Computed values

Q: What does revPBE+D3(BJ) give for In₂GaSb₂Bi (space group Cm)?
A: The atomic volume is 33.5 Å3/atom.

Task: estimate the PBE+D3(BJ) result for AlB₃N₃P (space group Pmm2).
Answer: atomic volume 11.1 Å3/atom

Task: estimate the SevenNet-l3i5 (machine-learned potential) result for GaCuO₂ (space group R3m) (under biaxial strain of +1.2% in the (101̄0) plane).
Answer: atomic volume 12.5 Å3/atom
When unstrained GaCuO2 (R-3m) is measured, the volume is 11.32 Å³/atom (diffraction).

Q: What does PET-MAD-S 1.6 (machine-learned potential) give for ZrSiO₄ (space group P2/c) (at 3 gigapascals)?
A: The atomic volume is 11.0 Å3/atom.
Experiment gives ZrSiO4 (I41/amd) at ambient pressure a volume of 10.94 Å³/atom (diffraction).

Task: estimate the PBE result for CaTi2PAs (space group P3m1) (at 4 GPa).
Answer: atomic volume 19.7 Å3/atom

Q: What does PET-OMat-S (machine-learned potential) give for Ta2NbMoCo8 (space group P3m1) (-1.6% uniaxial strain along [0001])?
A: The atomic volume is 12.4 Å3/atom.

Task: estimate the PBE result for NbW₂TiC₄ (space group Pmm2).
Answer: atomic volume 10.9 Å3/atom

Q: What does PBE give for AgI (space group F-43m)?
A: The atomic volume is 36.4 Å3/atom.
Measurements on it find a volume of 34.31 Å³/atom (diffraction).

Task: estimate the LDA result for MoSnSe₄ (space group P2/m).
Answer: atomic volume 22.6 Å3/atom

Task: estimate the PBE+D3(BJ) result for ReMo₃S₄Se₄ (space group Pm) (under biaxial strain of -1.2% in the (001) plane).
Answer: atomic volume 18.0 Å3/atom

Task: estimate the PET-MAD-S 1.6+D3(BJ) (machine-learned potential) result for wurtzite CdS (space group P6₃mc).
Answer: atomic volume 25.0 Å3/atom
When CdS (P63mc) is measured, the volume is 25.12 Å³/atom (diffraction).

Task: estimate the PBE result for orthorhombic PdSi.
Answer: atomic volume 15.2 Å3/atom
Experimentally, PdSi (Pnma) has a volume of 14.65 Å³/atom (diffraction).

Q: What does PET-OMAD-S (machine-learned potential) give for WVSi₄ (space group Cmmm) ([100] axis strained uniaxially by -0.5%)?
A: The atomic volume is 12.9 Å3/atom.

Q: What does CHGNet 0.3.0 (machine-learned potential) give for Hf₃GeO₈ (space group P4̄3m)?
A: The atomic volume is 10.8 Å3/atom.

Q: What does PBE give for YCrB2 (space group P63/mmc)?
A: The atomic volume is 13.2 Å3/atom.

Q: What does SevenNet-0+D3(BJ) (machine-learned potential) give for BiSbSeTe₂ (space group P2₁/m)?
A: The atomic volume is 30.9 Å3/atom.

Task: estimate the SevenNet-l3i5 (machine-learned potential) result for Mn₂EuP₂ (space group P3̄m1).
Answer: atomic volume 17.1 Å3/atom

Q: What does PET-OMAD-S (machine-learned potential) give for In3Ga3N4As2 (space group P3m1) (+0.5% biaxial strain in the (10-10) plane)?
A: The atomic volume is 17.0 Å3/atom.

Task: estimate the GFN1-xTB (tight binding) result for InP (under biaxial strain of +3% in the (001) plane).
Answer: atomic volume 27.2 Å3/atom
Measurements on unstrained InP (F-43m) find a volume of 25.41 Å³/atom (diffraction).

Q: What does PBE give for ZnCoO₂ (space group P3m1) (ordered P3m1 structure with 50% unlike-atom pairs)?
A: The atomic volume is 12.3 Å3/atom.

Q: What does PBEsol give for cubic perovskite CsCaF3 (space group Pm-3m)?
A: The atomic volume is 18.1 Å3/atom.

Q: What does PBEsol give for Li2TaNbO6 (space group R3) (-2.25% biaxial strain in the (11-20) plane)?
A: The atomic volume is 10.2 Å3/atom.

Q: What does PBE give for Mg₃YSi₂ (space group P6/mmm) (at 1 gigapascals)?
A: The atomic volume is 20.4 Å3/atom.

Task: estimate the MACE-MPA-0 (machine-learned potential) result for W3Pd2Si4 (space group C2/m).
Answer: atomic volume 14.1 Å3/atom